First-principles data

According to DFT (PBEsol), monoclinic CdZn<sub>4</sub>Se<sub>3</sub>Te<sub>2</sub> (Cm, No. 8) (-0.8% biaxial strain in the (001) plane) has a volume per atom of 25.3 Å3/atom.

According to r2SCAN meta-GGA, monoclinic In<sub>4</sub>AsSb<sub>3</sub> (Pc, No. 7) has an energy relative to the I-42m ordering of 2.048 meV atom⁻¹.

At the DFT (PBEsol) level, YScTl2Se4 (P2/m) shows a calculated band gap of 0.48 eV.

At the optPBE-vdW level, Ba3FeSn2O9 (P-3m1) (-0.8% uniaxial strain along [11-20]) shows a DOS near E<sub>F</sub> (about ±0.4 eV) of 0.147 states/eV per atom, a spin polarization near the Fermi level of 29.30 %, a largest single-site spin moment (m<sub>max</sub>) of 3.192 μB, a strain energy per atom of 0.520 meV atom⁻¹ and a uniaxial stress (tension positive) of -1.246 GPa.

According to PBEsol+DMFT, tetragonal Pd<sub>9</sub>Ni<sub>2</sub>Au (P4/mmm, No. 123) (at 9 GPa) has a calculated band gap of 0.00 eV.

According to TM, TiCo3 (I4/mmm) has a volume per atom of 11.5 Å3/atom. In experiments on TiCo3 (Pm-3m), the volume is 11.38 Å³/atom (diffraction).

At the MS1 level, orthorhombic GaVO<sub>4</sub> (Cmcm, No. 63) shows a calculated minimum direct energy gap of 3.757 eV.

At the r2SCAN+D3(BJ) level, C17H22B10 (P-1) shows a maximum first-shell H–neighbour separation r<sub>max</sub> of 1.185 Å.

At the PET-MAD-S 1.6 (machine-learned potential) level, monoclinic WMo<sub>2</sub>TaO<sub>8</sub> (P2/m, No. 10) shows a bulk elastic modulus of 266 GPa.

At the v2-sregTM level, tetragonal ReRh<sub>5</sub>Ni<sub>2</sub> (I4/mmm, No. 139) shows a calculated band gap of 0.00 eV.

At the HSE06 hybrid DFT level, tetragonal ZrCuGe (I4/mmm, No. 139) (remark: doubtful: it includes the strain energy of another functional's geometry) shows a formation energy of -0.67 eV atom⁻¹.

At the DFT (PBEsol) level, monoclinic GaAl<sub>4</sub>B<sub>3</sub>As<sub>8</sub> (Cm, No. 8) shows a formation energy of -0.07 eV atom⁻¹.

According to PET-OMAD-S (machine-learned potential), monoclinic Y<sub>2</sub>WMoSi<sub>2</sub>C (Cm, No. 8) (+1% uniaxial strain along [001]) has a strain energy per atom of 0.646 meV atom⁻¹ and a uniaxial stress (tension positive) of 1.200 GPa.

According to rev-vdW-DF2, trigonal InS (P-3m1, No. 164) has a shear modulus (VRH average) of 16.81 GPa, an E<sub>VRH</sub> of 42.18 GPa, an elastic stiffness c11 of 77.55 GPa, an elastic stiffness c12 of 22.68 GPa and an elastic stiffness c13 of 14.13 GPa.

According to HSE06 hybrid DFT, tetragonal Ba<sub>3</sub>In<sub>2</sub>O<sub>5</sub>Se (P4/mmm, No. 123) has a calculated minimum direct energy gap of 1.569 eV.

At the SCAN0 level, orthorhombic CsMg<sub>3</sub>ZnPAs<sub>2</sub> (Pmm2, No. 25) (-1% biaxial strain in the (010) plane) shows a calculated minimum direct energy gap of 2.551 eV and a median energy of optical transitions of 5.731 eV.

At the DFT-LDA level, W2Si (P-31m) (+2% biaxial strain in the (0001) plane) shows a DOS near E<sub>F</sub> (about ±0.2 eV) of 0.417 states/eV per atom, a strain energy per atom of 5.198 meV atom⁻¹ and an avg. in-plane stress (+ = tension) of 2.297 GPa.

At the PET-MAD-S 1.6 (machine-learned potential) level, tetragonal Pt<sub>5</sub>CuP (P4/mmm, No. 123) (+0.75% biaxial strain in the (001) plane) shows a strain energy per atom of 1.695 meV atom⁻¹ and an avg. in-plane stress (+ = tension) of 2.415 GPa.

At the HSE06+D3(BJ) level, triclinic C<sub>14</sub>H<sub>8</sub>CuAs<sub>6</sub>O<sub>2</sub> (P-1, No. 2) (at 3 GPa) shows a calculated band gap of 0.00 eV.

According to DFT (PBEsol), orthorhombic Ag<sub>2</sub>Se (Cmcm, No. 63) has a volume per atom of 21.6 Å3/atom. Measurements on Ag2Se (P212121) find a volume of 19.80 Å³/atom (diffraction).

According to DFT-LDA, rhombohedral LaF<sub>2</sub>I (R-3m, No. 166) has a calculated band gap of 2.78 eV.

According to TASK, C4H12I4N2 (P-1) (at 9 GPa) has an effective mass of electrons of 0.86 mₑ.

At the DFT-LDA level, monoclinic Sn<sub>2</sub>TiS<sub>4</sub>Se<sub>2</sub> (C2/m, No. 12) shows a DOS near E<sub>F</sub> (about ±0.2 eV) of 0.202 states/eV per atom.

According to HSE06 hybrid DFT, tetragonal SrAg<sub>2</sub>S<sub>2</sub> (I4<sub>1</sub>/amd, No. 141) has a lattice constant a of 6.160 Å, a c of 12.81 Å, a mass density of 5.023 g/cm^3, an average distance from each atom to its closest neighbor of 2.504 Å, a shortest S–neighbor distance in the first coordination shell of 2.385 Å and a maximum first-shell S–neighbour separation r<sub>max</sub> of 2.385 Å.

According to DFT (PBEsol), tetragonal YPd<sub>2</sub>Bi (P4/mmm, No. 123) (P4/mmm order with 67% unlike pairs) has a volume per atom of 20.1 Å3/atom.

At the r2SCAN meta-GGA level, orthorhombic BaPbMnO<sub>4</sub> (Fmm2, No. 42) (on the lattice of BaCaMnO4) shows a directional harmonic mean hole mass ⟨1/m<sub>h</sub>*⟩⁻¹ of 0.774 mₑ and a largest single-site spin moment (m<sub>max</sub>) of 2.690 μB.

According to r2SCAN meta-GGA, tetragonal Cu<sub>4</sub>Zn<sub>5</sub> (I4/mmm, No. 139) (+2% biaxial strain in the (001) plane, other dimensions held) (remark: doubtful) has a strain energy per atom of 7.800 meV atom⁻¹.

According to PET-MAD-S 1.6 (machine-learned potential), monoclinic PdNiGe<sub>2</sub> (P2<sub>1</sub>/m, No. 11) (-3.6% uniaxial strain along [001], other dimensions held) has a strain energy per atom of 11.41 meV atom⁻¹ and a uniaxial stress (tension positive) of -7.067 GPa.

At the PET-OMAD-S (machine-learned potential) level, cubic KTaO<sub>3</sub> (Pm-3m, No. 221) (+1.5% shear strain between [110] and [001]) shows a strain energy per atom of 0.822 meV atom⁻¹ and a shear stress τ of 1.388 GPa.

According to MACE-MPA-0 (machine-learned potential), trigonal Co<sub>2</sub>Cu<sub>7</sub> (P-31m, No. 162) (remark: without LO-TO splitting) has a top zone-centre optical mode of 214 cm⁻¹.

According to rev-vdW-DF2, monoclinic NbMoS<sub>4</sub> (P2/m, No. 10) has a real part of the complex refractive index at 193 nm of 1.606 and an optical extinction coefficient at a wavelength of 193 nm of 1.969.

According to r2SCAN meta-GGA, KZnBi (P4/nmm) has a volume per atom of 30.7 Å3/atom.